When Y2Ru3Ni (R-3m, No. 166) is calculated with DFT-r2SCAN, the resistivity at 300 K is 37.3 μΩ cm.
When CaAuCd3 (I4mm, No. 107) is calculated with DFT-HSE06, the energy of formation is -0.34 eV per atom.
As measured, GaN (P63mc) has a volume of 11.52 Å³/atom (diffraction). We ran DFT-PBEsol on zinc-blende GaN (F-43m) and found that its volume is 11.4 Å³ per atom.
When NiAu8 (I4/mmm, No. 139) is calculated with EAM (force field), the bulk modulus is 168 GPa.
We ran CHGNet 0.3.0 (machine-learned potential) on SrCd2O3 (Cmmm, No. 65) (in the SrCu2O3 lattice) and found that its lowest optical phonon at the zone centre (negative if imaginary) is -283.2 cm⁻¹.
As measured, unstrained ZnS (β, F-43m) has a static permittivity of 8.6 (300 K). When zinc-blende ZnS (F-43m) (+1% uniaxial strain along [001]) is calculated with DFT-r2SCAN, the static permittivity is 8.6.
When chalcopyrite CuGaSe2 ((100) biaxial strain, ε = +0.5%) is calculated with PET-OMat-S (machine-learned potential), the lowest optical phonon at the zone centre (negative if imaginary) is 59.37 cm⁻¹.
When VMoSSe3 (P3m1, No. 156) is calculated with LAK, the net moment is 0.17 μB per atom.